| Compound | Symmetry | System | experiment | Theory | Remark | Result |
|---|---|---|---|---|---|---|
| BaWO4 (barium tungsten oxide) | C2/c, No. 15 | - | - | DFT-HSE06 | - | theoretical largest spacing between adjacent energy levels near the Fermi level 6.232 eV; theoretical E_LUMO − E_HOMO 6.232 eV |
| Rb2Ti6O13 (rubidium hexatitanate) | C2/m, No. 12 | - | - | GW (G₀W₀@r2SCAN) | - | theoretical largest spacing between adjacent energy levels near the Fermi level 4.652 eV; theoretical E_LUMO − E_HOMO 4.652 eV |
| PNF2 | Cmc21 | - | - | HSE06+D3 | - | theoretical largest spacing between adjacent energy levels near the Fermi level 7.489 eV; theoretical E_LUMO − E_HOMO 7.489 eV |
| In4GaN5 (indium gallium nitride) | R3m, No. 160 | point defect v_N^{0} (site 3 of 5), 30-atom simulation cell | Ga0.2In0.8N (alloy, P63mc): band gap = 0.98 eV (film, 10 K, photoluminescence) | HSE12 | doubtful: the moment doesn't fit the electron count, so bands are partly filled on this k-mesh | theoretical largest spacing between adjacent energy levels near the Fermi level 1.302 eV; theoretical E_LUMO − E_HOMO 0.000 eV; cell spin magnetic moment 0.778 Bohr magnetons; maximum site-projected spin moment 0.032 Bohr magnetons |
| ilmenite nickel titanium oxide | R-3, No. 148 | - | - | LDA+U | not the ground state | theoretical largest spacing between adjacent energy levels near the Fermi level 2.630 eV; theoretical E_LUMO − E_HOMO 2.630 eV |
| Mg2CrCo3S8 (magnesium chromium cobalt sulfide) | R-3m, No. 166 | point defect v_Mg^{0}, 28-atom simulation cell | - | DFT-r2SCAN | not the ground state | theoretical largest spacing between adjacent energy levels near the Fermi level 0.637 eV; theoretical E_LUMO − E_HOMO 0.000 eV |
| CsMg2Cd2As3 (cesium magnesium cadmium arsenide) | Pmmm, No. 47 | point defect Hg_Cd, 1 out of 8 | - | DFT-PBEsol | - | theoretical largest spacing between adjacent energy levels near the Fermi level 0.551 eV; theoretical E_LUMO − E_HOMO 0.551 eV |
| Sc3In2AlN6 (scandium indium aluminum nitride) | Amm2, No. 38 | point defect Pb_In (site 2 of 2), 8.33% Pb-doped | - | DFT-HSE06 | - | theoretical largest spacing between adjacent energy levels near the Fermi level 1.957 eV; theoretical E_LUMO − E_HOMO 0.000 eV |
| wurtzstannite CZGS | - | point defect W_Ge, 1 out of 4 | undoped Cu2ZnGeS4 (Pmn21): band gap = 2.07 eV (10 K, polarized absorption) | r2SCAN+D3(BJ)-ATM | - | theoretical largest spacing between adjacent energy levels near the Fermi level 0.612 eV; theoretical E_LUMO − E_HOMO 0.612 eV |
| vacancy-ordered double perovskite rubidium hexachlorohafnate | Fm-3m, No. 225 | - | - | HISS | - | theoretical largest spacing between adjacent energy levels near the Fermi level 6.145 eV; theoretical E_LUMO − E_HOMO 6.145 eV |
| GdVO4 (gadolinium orthovanadate) | I4_1/amd, No. 141 | - | - | DFT-HSE06 | - | theoretical largest spacing between adjacent energy levels near the Fermi level 4.551 eV; theoretical E_LUMO − E_HOMO 4.551 eV; maximum site-projected spin moment 6.949 Bohr magnetons |
| In7NP6 | Cm | - | - | PBE0+SOC | - | theoretical largest spacing between adjacent energy levels near the Fermi level 1.118 eV; theoretical E_LUMO − E_HOMO 1.118 eV |
| Rb2MnSe2 (rubidium manganese selenide) | Ibam, No. 72 | point defect v_Rb^{0}, 30-atom simulation cell | - | DFT-HSE06 | not the ground state | theoretical largest spacing between adjacent energy levels near the Fermi level 2.271 eV; theoretical E_LUMO − E_HOMO 0.087 eV; cell spin magnetic moment 29 Bohr magnetons; maximum site-projected spin moment 4.464 Bohr magnetons |
| CaSn2Br6 | C2/m | - | - | vdW-DF3-opt2 | - | theoretical largest spacing between adjacent energy levels near the Fermi level 2.288 eV; theoretical E_LUMO − E_HOMO 2.288 eV |
| ZrS3 (zirconium trisulphide) | P2_1/m, No. 11 | - | band gap = 1.91 eV | DFT-PBEsol | - | theoretical largest spacing between adjacent energy levels near the Fermi level 1.029 eV; theoretical E_LUMO − E_HOMO 1.029 eV |
| MnZn2WO6 | R3 | Ag substituting for Mn, 1 in 4 | - | DFT-HSE06 | not the ground state | theoretical largest spacing between adjacent energy levels near the Fermi level 2.360 eV; theoretical E_LUMO − E_HOMO 0.000 eV; cell spin magnetic moment 14 Bohr magnetons; maximum site-projected spin moment 4.346 Bohr magnetons |
| MoZnInF6 | P312 | neutral H interstitial, 27-atom cell | - | RS-DDH | doubtful | theoretical largest spacing between adjacent energy levels near the Fermi level 4.463 eV |
| majindeite (Mg2Mo3O8) | - | point defect Bi_Mg (6-fold site), 1 out of 4 | - | AM05 | doubtful: this method may have relaxed the cell to another structure than the given one | theoretical largest spacing between adjacent energy levels near the Fermi level 0.632 eV; theoretical E_LUMO − E_HOMO 0.000 eV |
| Hg3Zn5S8 | Pm | neutral Hg vacancy (site 3 of 3), 32-atom cell | - | r2SCAN+rVV10 | doubtful: the moment doesn't fit the electron count, so bands are partly filled on this k-mesh | theoretical largest spacing between adjacent energy levels near the Fermi level 1.283 eV; theoretical E_LUMO − E_HOMO 0.000 eV |
| wurtzite-stannite copper zinc tin sulfide | - | point defect Se_S (site 1 of 3), 1 out of 16 | - | HISS | doubtful | theoretical largest spacing between adjacent energy levels near the Fermi level 1.659 eV |
| Ca2Ta2O7 (calcium pyrotantalate) | Fd-3m, No. 227 | point defect Fe_Ca, 1 out of 8 | - | DFT-r2SCAN | - | theoretical largest spacing between adjacent energy levels near the Fermi level 1.663 eV; theoretical E_LUMO − E_HOMO 0.686 eV |
| Hf2GeSiO8 | Cmm2, No. 35 | point defect Nb_Hf (site 1 of 2), 1 out of 8 | - | DFT-HSE06 | doubtful | theoretical largest spacing between adjacent energy levels near the Fermi level 2.434 eV |
| 3R-LaCuO2 | - | point defect Se_O, 1 out of 16 | - | DFT-HSE06 | - | theoretical largest spacing between adjacent energy levels near the Fermi level 3.506 eV; theoretical E_LUMO − E_HOMO 3.506 eV |
| Ba4Au2AsP | P2/m, No. 10 | - | - | DD-PBE0 | - | theoretical largest spacing between adjacent energy levels near the Fermi level 1.217 eV; theoretical E_LUMO − E_HOMO 1.217 eV |
| Be2H4BNO3F2 | R3, No. 146 | point defect Sn_B, 1 out of 4 | undoped Be2H4BNO3F2 (R32): optical gap = 8.12 eV (UV absorption edge) | HSE06+D3 | - | theoretical largest spacing between adjacent energy levels near the Fermi level 3.733 eV; theoretical E_LUMO − E_HOMO 2.093 eV; cell spin magnetic moment 1 Bohr magnetons |
| HgCdSTe | R3m | neutral Cd-on-Hg antisite, 28-atom cell | - | B3LYP | doubtful: the run may have ended in a false, metastable or unconverged electronic or spin state | theoretical largest spacing between adjacent energy levels near the Fermi level 0.476 eV; theoretical E_LUMO − E_HOMO 0.476 eV |
| SrSiO3 (strontium metasilicate) | Pm-3m, No. 221 | - | - | TPSSh | - | theoretical largest spacing between adjacent energy levels near the Fermi level 4.166 eV; theoretical E_LUMO − E_HOMO 4.166 eV |
| alpha-rhombohedral elemental boron | - | - | B (phase not stated): band gap = 1.55 eV (298 K) | DFT-HSE06 | - | theoretical largest spacing between adjacent energy levels near the Fermi level 2.107 eV; theoretical E_LUMO − E_HOMO 2.107 eV |
| Ra2PbTeO6 | Fm-3m, No. 225 | point defect Al_Pb, 1 out of 4 | - | mBEEF | - | theoretical largest spacing between adjacent energy levels near the Fermi level 1.060 eV; theoretical E_LUMO − E_HOMO 0.000 eV |
| ZrS2Br2 | - | point defect Cl_Br in a sheet, 25% Cl-doped | - | HISS | - | theoretical largest spacing between adjacent energy levels near the Fermi level 2.925 eV; theoretical E_LUMO − E_HOMO 2.925 eV |
| Na4Ca2Ge2ICl11 | P1, No. 1 | closely spaced dopants | - | r2SCANh | - | theoretical largest spacing between adjacent energy levels near the Fermi level 4.529 eV; theoretical E_LUMO − E_HOMO 4.529 eV |
| Rb2IrO2F4 | C2/m, No. 12 | point defect N_O, 1 out of 8 | - | DFT-r2SCAN | - | theoretical largest spacing between adjacent energy levels near the Fermi level 0.935 eV |